Computed values

DFT-PBE predicts that an atomically thin sheet of AgBiCl₄ (+2% uniaxial strain along the shortest lattice vector) has a theoretical VBM–CBM gap of 1.6 eV.

DFT-r2SCAN predicts that TaTi (Cmmm) (-2.4% strain along [100], no Poisson relaxation) has a theoretical VBM–CBM gap of 0.0 eV.

optB86b-vdW gives Co₃Fe (Pmm2) (-1% equibiaxial strain in (010)) a theoretical VBM–CBM gap of 0.0 eV.

HSE06@PBE gives SSeSn (C2/m) ([010] axis strained uniaxially by -1.5%) (remark: doubtful: the k-points may have missed a band edge, or a crossing of bands) a theoretical VBM–CBM gap of 1.4 eV. In the lab, SSeSn (alloy, P-3m1) shows a band gap of 1.59 eV (nanostructure, diffuse reflectance).